DFT results

Task: estimate the r2SCAN result for Zr₄AsTe₅ (No. 166).
Answer: formation energy from the elements -1.0 eV per atom

Q: What does r2SCAN+U give for the (331) facet of double perovskite Ba₂NiMoO₆ (remark: may be polar)?
A: The surface energy is 1.2 J m⁻².

Q: What does the study of a defect in HSE06 (with r2SCAN's lattice and size correction) give for interstitial Ni in BaTiO3 (Amm2)?
A: The deepest defect energy level above the VBM or below the CBM, whichever is closer (DFT-HSE06) is 1.12 eV.

As measured, Sr2SiS4 (P21/m) has an optical gap of 4.35 eV (roughly, the onset of absorption, at an unstated temperature, by diffuse reflectance, on a powder).
Q: What does HSE06 give for Sr₂SiS₄ (No. 62)?
A: The calculated minimum direct energy gap is 3.93 eV.

Task: estimate the r2SCAN result for TaSi (P4/nmm).
Answer: volume per atom 16 Å³ per atom

Q: What does derived from HSE06, and from the study of doping limits (r2SCAN, against HSE06's band edges) give for kesterite-type copper magnesium tin sulfide?
A: The width of the Fermi-level window between the doping limits is 0.63 eV.

Task: estimate the r2SCAN result for Zr₆O₂N (No. 162).
Answer: shear modulus μ 84 GPa and Young's modulus E 217 GPa

Task: estimate the the study of adsorption in HSE06+D4 (starting from r2SCAN's structures) result for the (001) surface of Ca2CdN2 (I4/mmm).
Answer: HSE06-D4 Ead of O 0.909 eV